Calculations on monoclinic Ga2InO6Sc (space group Cm) with DFT-PBE yield an average distance from In to its 6 nearest neighbors of 2.197 Å and an average distance from Sc to its 6 nearest neighbors of 2.149 Å.

With DFT-PBEsol, we obtain for the (100) face of monoclinic AlGaInN3 (space group P2_1) (t_film = 4.9 Å) a VBM depth below vacuum of 5.14 eV.

With DFT-PBEsol, we obtain for cubic Ag (space group Fm-3m) a unit-cell parameter a of 4.053 Å, a calculated density of 10.77 g/cm^3, a mean nearest-neighbour distance of 2.866 Å and a separation of the closest pair of atoms of 2.866 Å. In the lab, it shows a = 4.09 Å (fcc, in calcined multiphase oxide composite powder, XRD Rietveld refinement) and a density of 10.49 g/cm³ (cubic).

With DFT-PBEsol, we obtain for the (11-20) face of rhombohedral Cd2FN (space group R-3m) (t_film = 6.9 Å) a mean nearest-neighbour distance of 2.253 Å, a slab thickness between the outermost nuclei of 5.072 Å and a separation of the closest pair of atoms of 2.167 Å.

With DFT-PBEsol, we obtain for silicon incorporated on the aluminum sublattice (Si(Al)) in tetragonal Al2CuRu (space group P4/mmm) (1 out of 16) an energy of substitution of 0.17 eV.

With DFT-r2SCAN, we obtain for a 2D slab of tetradymite Bi2STe2 (1L nanosheet) a calculated Eg^dir of 1.514 eV. In the lab, bulk Bi2STe2 (R-3m) shows a band gap of 0.22 eV (polycrystal, from the Seebeck coefficient against temperature).

Calculations on neutral fluorine at an interstitial site (F(i)) in trigonal ordered Sn0.125Si0.375Ge0.5 (space group P3m1) (32-atom supercell, referenced to the pure elements) with PET-MAD-S 1.6 (machine-learned potential) yield a formation energy E_f of -2.63 eV.

With DFT (LDA), we obtain for tetragonal O2Zr a calculated maximum bandgap in the neighbourhood of the Fermi energy of 3.920 eV and a calculated highest occupied to lowest unoccupied eigenvalue gap of 3.920 eV. In the lab, O2Zr (P42/nmc) shows a band gap of 5.78 eV (tetragonal, direct).

With RPBE, we obtain for trigonal AsGa2N (space group P3m1) an average DOS within approximately ±0.2 eV of the Fermi level of 0.135 states/eV per atom.

Calculations on the (11-20) face of trigonal CGeSiSn (space group P3m1) (t_film = 3.7 Å) with PBE+D3 yield a CBM depth below vacuum of 3.94 eV.

Calculations on tetragonal ordered Hf0.5Zr0.5GeO4 (space group I-4m2) with DFT-HSE06 yield a calculated maximum bandgap in the neighbourhood of the Fermi energy of 6.210 eV and a calculated highest occupied to lowest unoccupied eigenvalue gap of 6.210 eV.

Calculations on the (010) face of orthorhombic O5Ta2 (space group Pmmn) (t_film = 19.5 Å) with DFT (LDA) yield a CBM depth below vacuum of 5.04 eV. Experiment gives O5Ta2 (phase not stated) an electron affinity of 3.3 eV.

With PET-OMat-S (machine-learned potential), we obtain for the (010) face of monoclinic ordered Sb2Se1.5Te1.5 (space group C2/m) (t_film = 8.3 Å) an E_surf of 0.18 J m⁻².

With DFT-PBE, we obtain for hexagonal Br3CsTi (space group P6_3/mmc) a formation energy per atom of -1.50 eV atom⁻¹.

Calculations on a 2D slab of trigonal MoSSe (space group P-3m1) (3-layer stack) with HSE06@PBE (remark: doubtful) yield a VBM depth below vacuum of 5.42 eV.

Calculations on a slab model of the (010) surface of NbV (t_film ≈ 14 Å, surface ∥ parent {110}_cubic, outermost V → Cr) with DFT-PBE yield an average DOS within approximately ±0.2 eV of the Fermi level of 1.407 states/eV per atom, a spin polarization P close to the Fermi level of 0.74 % and a largest atomic spin magnetic moment of 0.891 μ_B.

Calculations on tetragonal Ge2Ru2Th (space group I4/mmm) with DFT-r2SCAN yield a unit-cell parameter a of 4.287 Å and a cell length c of 9.921 Å.

With SevenNet-0 (machine-learned potential), we obtain for a neutral Si-on-Pt antisite in orthorhombic PtSi (space group Pnma) (32-atom cell, Pt-rich) a formation energy E_f of 3.32 eV.

Calculations on the (001) face of orthorhombic Nb2Ta (space group Fmmm) (t_film = 14.0 Å) with DFT-PBE yield a vacuum work function of 4.53 eV.

Calculations on vacancy-ordered double perovskite Cl6Cs2Te with PBEsol+D3 yield a calculated Eg^dir of 2.799 eV.

With DFT-PBEsol, we obtain for the (100) surface of rutile VO2 (space group P42/mnm) (9.1 Å film) (remark: doubtful) a mean nearest-neighbour distance of 1.834 Å, a slab thickness between the outermost nuclei of 8.825 Å and a separation of the closest pair of atoms of 1.746 Å.

Calculations on a neutral vacant tellurium site (Va(Te)) (site 1 of 4) in monoclinic MoTe2 (space group P2_1/m) (molybdenum-rich, 24 atoms/cell) with PBE+D3(BJ) yield a formation energy E_f of 2.72 eV.

With SevenNet-0 (machine-learned potential), we obtain for the (110) face of LiMgPdSn-type CoFeSiV (t_film = 6.0 Å) an E_surf of 1.72 J m⁻².

Calculations on a neutral Zn vacancy in CdZnSeTe (space group P3m1) (36-atom cell) with DFT-PBEsol yield an average nearest-neighbor outward relaxation at the defect site of -0.179 Å and a maximum change in position of a host atom of 0.262 Å.

Calculations on a neutral arsenic self-interstitial (As(i)) in trigonal ordered In0.5Ga0.5As (space group P3m1) (36 atoms/cell) with DFT-PBEsol yield a maximum change in position of a host atom of 1.389 Å.

Calculations on 2H-Te2W with DFT (LDA) yield a calculated energy gap of 0.77 eV. In the lab, Te2W (1T' monolayer, Pmn21) shows a band gap of 0.06 eV (monolayer, film, doped, ARPES).

Calculations on a 2D slab of monoclinic S4SnZr (space group P2/m) (3-layer stack) with DFT-PBEsol yield a VBM depth below vacuum of 6.54 eV.

With HSE06@PBE, we obtain for the (11-20) face of trigonal AlAsIn2P2 (space group P3m1) (t_film = 8.3 Å) a calculated energy gap of 2.01 eV.

With GFN1-xTB (tight binding), we obtain for C substituting for N in BN (space group F-43m) (1 in 27) a calculated maximum bandgap in the neighbourhood of the Fermi energy of 9.544 eV and a calculated highest occupied to lowest unoccupied eigenvalue gap of 0.000 eV. Experiment gives undoped BN (cubic, F-43m) a band gap of 6.5 eV.

With DFT-PBE, we obtain for orthorhombic ordered Al0.75Ga0.25P0.75As0.25 (space group Amm2) (remark: doubtful: it includes the strain energy of another functional's geometry) a mixing enthalpy with respect to Amm2 Ga4P3As and Amm2 Al4P3As of -2.393 meV/atom.

Calculations on carbon incorporated on the nitrogen sublattice (C(N)) (next to 3 Ge and 1 Sn) in orthorhombic Ge2N4Sn (space group Imma) (1 out of 16) with SevenNet-l3i5 (machine-learned potential) yield an energy of substitution of 1.85 eV.

With DFT (LDA), we obtain for fluorine incorporated on the oxygen sublattice (F(O)) (next to 2 Fe) in tetragonal Ba2FeNbO6 (space group P4/mmm) (8.33% F-doped) (remark: not the ground state) an average DOS within approximately ±0.4 eV of the Fermi level of 0.262 states/eV per atom, a spin polarization P close to the Fermi level of -40.26 %, a total spin magnetic moment of the cell of 7.794 μ_B and a largest atomic spin magnetic moment of 3.065 μ_B.